Calculated properties

When hafnium niobium nitride (Hf4NbN5) in #139 is calculated with vdW-DF, the average DOS within approximately ±0.2 eV of the Fermi level is 0.311 states/eV per atom.

When SnSiO4 in F-43m (on the lattice of TiSiO4) is calculated with MS2, the computed min. direct gap is 4.171 eV.

We ran PET-OMat-S (machine-learned potential) on SnGeSi2O8 in #1 (+3% biaxial strain in the (001) plane) and found that its cell volume per atom is 18.0 Å³ per atom.

We ran PBEsol on RbCeOSe in #25 and found that its B0 is 29 GPa.

We ran GFN1-xTB (tight binding) on titanium niobium molybdenum sulfide (Ti2NbMoS8) in #12 and found that its computed energy gap is 0.00 eV.

When Ba2SbNbTe6 in #164 is calculated with PBEsol, the cell volume per atom is 33.5 Å³ per atom.

We ran HSE06@PBE on potassium sodium aluminum fluoride (K2NaAlF6) in #225 (+1% biaxial strain in the (110) plane) and found that its computed min. direct gap is 9.313 eV.

We ran PET-OMAD-S (machine-learned potential) on 4H-SiC in P63mc (-1.6% biaxial strain in the (11-20) plane) and found that its cell volume per atom is 10.1 Å³ per atom. Measurements on unstrained SiC (51-layer polytype, R3m) find a volume of 10.34 Å³/atom (diffraction).